DFT results

1. cubic RbPbI3 [Pm-3m]: PBE (remark: doubtful) mean high-frequency relative permittivity 5.262, directionally averaged long-wavelength refractive index 2.294; vs lab value: RbPbI3 (Pnma): electronic permittivity 4.82 (film, refractive index from interference)
2. zincblende magnesium sulfide: AM05 mean high-frequency relative permittivity 4.040, directionally averaged long-wavelength refractive index 2.010, linear birefringence (e-ray index minus o-ray index) 0.000; vs lab value: MgS (B1, Fm-3m): refractive index 2.271 (at 589 nm); MgS (rock-salt, Fm-3m): electronic permittivity 5.11
3. CsCl-type RbI [Pm-3m], on the lattice of KI: PBE mean high-frequency relative permittivity 3.353; vs lab value: unstrained RbI (Fm-3m): electronic permittivity 2.72
4. zincblende cadmium sulfide: LDA (remark: doubtful) mean high-frequency relative permittivity 6.867, directionally averaged long-wavelength refractive index 2.620; vs lab value: electronic permittivity 5.27 (zincblende), refractive index 2.5 (hawleyite, at 589 nm)
5. BiTeI [P63mc]: PBE+D3(BJ) (remark: doubtful) mean high-frequency relative permittivity 12.32, directionally averaged long-wavelength refractive index 3.510; vs lab value: BiTeI (P3m1): electronic permittivity 19 (in the basal plane)
6. barium titanate [Amm2]: LDA mean high-frequency relative permittivity 6.134, directionally averaged long-wavelength refractive index 2.477; vs lab value: refractive index 2.395 (orthorhombic, at 589 nm, least principal value); BaTiO3 (P4mm): electronic permittivity 5.4
7. cubic strontium hafnate: PBE mean high-frequency relative permittivity 4.362, directionally averaged long-wavelength refractive index 2.088, linear birefringence (e-ray index minus o-ray index) 0.000
8. bromellite (beryllium oxide), -3% uniaxial deformation along [0001]: PBE mean high-frequency relative permittivity 3.090; vs lab value: unstrained BeO (P63mc): electronic permittivity 2.93 (infrared Lorentz oscillator parameter)
9. ordered Al₀.₅Ga₀.₅As [P4̄m2], biaxially strained by -0.8% in the (001) plane: PBEsol (remark: doubtful) mean high-frequency relative permittivity 11.60, directionally averaged long-wavelength refractive index 3.405
10. anti-Ruddlesden-Popper Ba4Sb2O [I4/mmm]: PBE (remark: doubtful) mean high-frequency relative permittivity 10.42, directionally averaged long-wavelength refractive index 3.228
11. w-aluminum nitride, +2.4% uniaxial deformation along [0001], cell otherwise fixed: PBE mean high-frequency relative permittivity 4.579, directionally averaged long-wavelength refractive index 2.140, linear birefringence (e-ray index minus o-ray index) 0.060; vs lab value: unstrained AlN (P63mc): electronic permittivity 4.6, refractive index 2.15 (at 413.3 nm)
12. Ca4 O1 Sb2 [I4/mmm], in the Ca₄As₂O lattice: PBE (remark: doubtful) mean high-frequency relative permittivity 10.31, directionally averaged long-wavelength refractive index 3.212
13. zincblende gallium nitride: PBEsol mean high-frequency relative permittivity 5.965, directionally averaged long-wavelength refractive index 2.442, linear birefringence (e-ray index minus o-ray index) 0.000; vs lab value: electronic permittivity 5.35 (zinc blende, single crystal, 300 K), refractive index 2.5 (zincblende, at 413 nm)
14. As1 Cu1 S2 [P3m1]: PBEsol (remark: doubtful) mean high-frequency relative permittivity 25.25, directionally averaged long-wavelength refractive index 5.025
15. lithium indium oxide [P4/nmm]: PBE+D3(BJ) (remark: doubtful) mean high-frequency relative permittivity 4.616
16. K2TaBiO6 [Fm-3m]: PBEsol (remark: doubtful) mean high-frequency relative permittivity 5.843, directionally averaged long-wavelength refractive index 2.417
17. KBiTe2 [R-3m], +1.6% biaxial strain in the (0001) plane: PBE (remark: doubtful) mean high-frequency relative permittivity 11.50, directionally averaged long-wavelength refractive index 3.392
18. half-Heusler HfPdSn: PBEsol (remark: doubtful) mean high-frequency relative permittivity 18.79, directionally averaged long-wavelength refractive index 4.335
19. YGaN2 [P3m1]: r²SCAN mean high-frequency relative permittivity 6.564
20. cubic aluminum arsenide: PBEsol mean high-frequency relative permittivity 9.569; vs lab value: electronic permittivity 8.2 (zinc-blende)
21. Al5 In1 Sb6 [P3m1]: PBEsol (remark: doubtful) mean high-frequency relative permittivity 13.22, directionally averaged long-wavelength refractive index 3.637
22. zincblende zinc oxide: PBE (remark: doubtful) mean high-frequency relative permittivity 6.100; vs lab value: ZnO (wurtzite, P63mc): electronic permittivity 3.72 (low temperature)
23. strontium hydride fluoride [F4̄3m]: PW91 mean high-frequency relative permittivity 2.761, directionally averaged long-wavelength refractive index 1.662, linear birefringence (e-ray index minus o-ray index) 0.000
24. selenium [P3₁21], biaxially strained by +3% in the (0001) plane: PBE+D3(BJ) (remark: doubtful) mean high-frequency relative permittivity 16.66; vs lab value: unstrained Se (trigonal, P3121): electronic permittivity 12.8 (along c)